First-principles data

According to r²SCAN, cubic SnIrZr (#216) has a computed VBM–CBM gap of 0.00 eV.
At the r²SCAN level, Nb3Os2CuSn3 (Imm2) shows a computed VBM–CBM gap of 0.42 eV.
Experimentally, Lu2O2S (P-3m1) has an optical gap of 4.48 eV (at an unstated temperature, by diffuse reflectance, on a powder). According to r²SCAN, hexagonal Lu2O2S (lutetium oxysulfide) (#194) has a computed VBM–CBM gap of 3.38 eV.
According to r2SCAN+rVV10, ZrTiSi (I4/mmm) has a computed VBM–CBM gap of 0.00 eV.
At the HSE06 level, monoclinic Tl2NaPO4 (#11) shows a computed VBM–CBM gap of 4.08 eV.
According to HSE06, β-strontium bromide (#225) has a computed VBM–CBM gap of 5.39 eV.
According to HSE06, marcasite iron disulfide (#58) has a computed VBM–CBM gap of 2.22 eV.
At the HSE06 level, CaYOF3 (P4/nmm) shows a computed VBM–CBM gap of 6.50 eV.
At the HSE06 level, monoclinic MgAcI5 (#10) shows a computed VBM–CBM gap of 2.78 eV.
According to r²SCAN, tetragonal CaNaKH4 (#129) has a computed VBM–CBM gap of 4.06 eV.
According to HSE06, Be4Te3Se (Pmn21) has a computed VBM–CBM gap of 3.07 eV.
At the an optimally tuned hybrid with spin-orbit coupling level, InHf2SbO8 (C2/m) shows a computed VBM–CBM gap of 4.97 eV.